Computed values

We ran LAK on a P_Se center in fischesserite Ag3AuSe2 (substitution level 1/8) and found that its theoretical widest band gap in the vicinity of the Fermi level is 0.603 eV and its theoretical E_LUMO − E_HOMO is 0.000 eV. Experiment gives undoped Ag3AuSe2 (I4132) a band gap of 0.9 eV (powder, diffuse reflectance). When a 2D slab of Li2TeCl6 in P-31m (layer number N = 1) is calculated with vdW-DF3-opt1, the electron effective mass m* is 1.01 m₀. We ran hybrid DFT (HSE06) on a V_Sr[0] center in SrMg2InGe in I4mm (supercell of 25 atoms) and found that its density of states N(E) averaged over approximately EF ± 0.4 eV is 0.228 states/eV per atom. When an Al_Sn center in SnB2O3F2 in P31m (substitution level 1/8) is calculated with hybrid DFT (HSE06) (remark: doubtful: it includes the strain energy of another functional's geometry), the substitution energy E_sub is -0.43 eV. We ran rVV10 on a V_S[0] center (site 2 of 2) in TiMo3S2Se6 in P3m1 (supercell of 48 atoms) and found that its density of states N(E) averaged over approximately EF ± 0.4 eV is 0.225 states/eV per atom. When Sb substituting for Te (next to 4 Zn) in Mg2Zn4Se3Te3 in Cm (1 in 9) is calculated with DFT (r2SCAN), the unit-cell parameter a is 15.84 Å, the lattice constant b is 4.159 Å, the lattice parameter c is 10.18 Å, the average distance from the impurity site to the 4 nearest atoms is 2.618 Å and the volumetric strain based on volume per atom is -0.213 %. We ran SOGGA on a V_Nb[0] center in Nb3Zn in Pm-3n (32-site supercell, μ_Zn at the Zn-rich limit) (remark: doubtful: it includes the strain energy of another functional's geometry) and found that its formation energy E_f is 2.40 eV. We ran hybrid DFT (HSE06) on a Re_Hf center in scheelite-type hafnium germanate (substitution level 1/10) (remark: doubtful: two programs disagree under PBEsol) and found that its substitution energy E_sub is 9.30 eV. We ran r2SCAN+D3(BJ)-ATM on Na2B2Se7 in P-1 and found that its theoretical widest band gap in the vicinity of the Fermi level is 1.835 eV and its theoretical E_LUMO − E_HOMO is 1.835 eV. We ran PET-OMat-S (machine-learned potential) on a V_Fe[0] center in Mg2FeRh4Ge in P4/mmm (32-atom cell, μi = μi(pure element)) and found that its formation energy E_f is 1.84 eV. We ran SOGGA on CoPd2 in I4/mmm and found that its density of states N(E) averaged over approximately EF ± 0.2 eV is 1.003 states/eV per atom, its ⟨vF⟩ is 3.678 10⁵ m/s, its spin polarization near EF is -67.06 % and its largest local magnetic moment (spin contribution) is 2.047 μB. When a C_i[0] center in Fe3Pt4PdNi4 in Pm (24-atom cell, μi = μi(pure element)) is calculated with DFT (r2SCAN), the formation energy E_f is 1.55 eV.